DFT results

Fr2 H3 Rb1 [I4/mmm], biaxial ε_∥ = -2%, (100) plane by HSEsol+SOC → calculated smallest direct gap 2.813 eV
Be1 Se2 [Pa-3] by ωB97X → calculated smallest direct gap 6.480 eV
Au1 B1 Ge1 O4 [I-4], keeping the AgBGeO4 lattice by DFT-HSE06 → calculated smallest direct gap 2.581 eV
CdHgSeTe [Pm], -0.8% uniaxial strain along [001] by DFT-HSE06 → calculated smallest direct gap 0.498 eV, energy relative to the unstrained cell 0.296 meV/atom, uniaxial stress, positive in tension -0.369 GPa
LaYV2O8 [I-4], -1% biaxial strain in the (100) plane by HISS → calculated smallest direct gap 5.218 eV
InVO4 (indium orthovanadate) [Cmcm] by DD-RSH-CAM → calculated smallest direct gap 6.406 eV
H4 I1 N1 [P4/nmm] by DD-r²SCANH → calculated smallest direct gap 6.155 eV
MoO3 (molybdic oxide) [P6_3] by DD-RSH-CAM → calculated smallest direct gap 4.601 eV [measured: MoO3 (orthorhombic alpha-MoO3, Pnma): smallest direct gap = 3.2 eV (nanostructure, diffuse reflectance spectroscopy)]
Fe1 Ga1 Rh1 Zr1 [F-43m], biaxial ε_∥ = -0.75%, (001) plane by DFT-HSE06 (remark: doubtful) → calculated smallest direct gap 0.813 eV
S (sulphur) [P3_221], applied [1-100]–[11-20] shear of +1.2% by rVV10 → calculated smallest direct gap 1.825 eV
Sc2SbAsO6 [R3m], +1.6% biaxial strain in the (10-10) plane, other dimensions held by DSH → calculated smallest direct gap 6.313 eV
2H-tin(IV) sulfide by DFT (LDA) → calculated smallest direct gap 1.697 eV [measured: smallest direct gap = 2.88 eV (CdI2 type (C6), direct transition, optical absorption)]
Ge2 Ni1 Pt1 Ti2 [R3m], uniaxial [0001] strain of +1% by DFT-r2SCAN → calculated smallest direct gap 1.317 eV
Ca1 Rb2 Se4 Th1 [P2/m] by DFT-HSE06 → calculated smallest direct gap 2.823 eV
orthorhombic bismuth metasilicate [Cmc2_1], biaxial ε_∥ = -0.5%, (100) plane by HISS → calculated smallest direct gap 4.688 eV
Cu2CdSiS2Te2 [C2], +2% uniaxial strain along [001] by DFT-r2SCAN → calculated smallest direct gap 0.930 eV
BaNb2O6 (barium metaniobate) [C2/m] by DFT-PBEsol → calculated smallest direct gap 3.556 eV [measured: BaNb2O6 (C2221): band gap = 3.84 eV (powder, diffuse reflectance)]
As2 Ga5 P3 [Imm2], keeping the Al5P3As2 lattice by DFT-HSE06 → calculated smallest direct gap 2.104 eV [measured: GaP0.6As0.4 (alloy, F-43m): smallest direct gap = 2.16 eV (polycrystal, 1e+17 carriers per cm³, 300 K, electroreflectance)]
B1 cadmium(II) selenide by TASK → calculated smallest direct gap 2.294 eV [measured: CdSe (α, P63mc): band gap = 1.74 eV (298 K)]
Cd1 K1 Li1 Se2 [P3m1] by LAK → calculated smallest direct gap 1.916 eV
Ga1 In4 P4 Sb1 [Imm2], at 6 GPa by DFT (LDA) → calculated smallest direct gap 0.416 eV
Br6 K2 Th1 [P-31m], +2% strain along the [11-20] axis, no transverse cell relaxation by HSE06+D3(BJ) → calculated smallest direct gap 5.559 eV, energy relative to the unstrained cell 0.987 meV/atom, uniaxial stress, positive in tension 0.422 GPa
As4 Cd2 Si1 Sn1 [I-4] by DFT-r2SCAN → calculated smallest direct gap 0.525 eV
loellingite iron diarsenide, at 4 GPa by DFT-PBEsol → calculated smallest direct gap 0.486 eV
Al1 K1 Si1 [P6_3/mmc] by M05-2X → calculated smallest direct gap 2.893 eV
Cu2 S3 Si1 [Cmc2_1] by PBE0-1/3 → calculated smallest direct gap 4.166 eV [measured: Cu2 S3 Si1 (Cc): band gap = 2.56 eV (powder)]
hexagonal chromium disilicide, at 10 GPa by TASK → calculated smallest direct gap 0.879 eV [measured: CrSi2 (P6222) at ambient pressure: smallest direct gap = 0.67 eV (optical absorption)]
Bi4P2S3 [P-3m1] by sX-LDA → calculated smallest direct gap 0.749 eV
O4 Si1 Sn1 [Cmmm] by r²SCAN+rVV10 → calculated smallest direct gap 3.031 eV
Na2SrPbI6 [R3] by DSH → calculated smallest direct gap 5.186 eV
Ga2O3 [R3m], -0.5% biaxial strain in the (0001) plane by B1WC → calculated smallest direct gap 3.507 eV [measured: unstrained Ga2O3 (β, C2/m): smallest direct gap = 4.9 eV (ARPES)]
As3 Ga5 P2 [R3m], keeping the In5P2As3 lattice by PBE0+SOC → calculated smallest direct gap 0.309 eV [measured: unstrained GaAs0.6P0.4 (alloy, F-43m): band gap = 1.91 eV (300 K)]